Simulation summary

According to DFT-LDA, Ta2Si in I4/mcm has an average DOS within approximately ±0.2 eV of the Fermi level of 0.560 states/eV per atom.

At the DFT (PBEsol) level, TiSiC2 in P3m1 shows a θD^el of 684.2 K.

At the EAM (force field) level, TiWMoAl in F-43m (remark: without LO-TO splitting) shows an ω_max(Γ) of 282 cm-1.

As measured, BaS (Fm-3m) has a bulk modulus of 55.1 GPa (diamond-anvil powder XRD). At the DFT (PBE) level, rock-salt BaS in Fm-3m shows a bulk modulus of 42 GPa.

At the PBEsol on HSE06 bands + spin-orbit coupling level, InBN2 in P-4m2 shows an orientation-averaged electron mobility at 300 K of 704.3 cm² V⁻¹ s⁻¹, a basal-plane component of the electron mobility tensor at 300 K of 711.0 cm² V⁻¹ s⁻¹, an electron mobility (∥ c, 300 K) of 690.9 cm² V⁻¹ s⁻¹, a directionally averaged hole mobility at 300 K of 86.59 cm² V⁻¹ s⁻¹, a 300 K ab-plane hole mobility μh of 88.11 cm² V⁻¹ s⁻¹ and a hole mobility μh along [001] at 300 K of 83.56 cm² V⁻¹ s⁻¹.

In the lab, K3AuO (Pm-3m) shows a volume of 28.78 Å³/atom (diffraction). At the PET-OMat-S (machine-learned potential) level, K3AuO in Pm-3m shows a volume of 30.1 Å³/atom.

In the lab, LiH (Fm-3m) shows a bulk modulus of 33.7 GPa. According to DFT (PBEsol), rock-salt lithium hydride has a bulk modulus of 37 GPa.

According to DFT (PBEsol), HfMoN in P3m1 has a single-crystal elastic constant C13 of 150.1 GPa, a single-crystal elastic constant C33 of 443.1 GPa, a single-crystal elastic constant C44 of 103.7 GPa, a Drude ħω_p (rms average over x, y and z) of 4.580 eV, a Drude ħω_p (ab-plane component) of 4.466 eV and a free-carrier plasma energy in the c direction of 4.799 eV.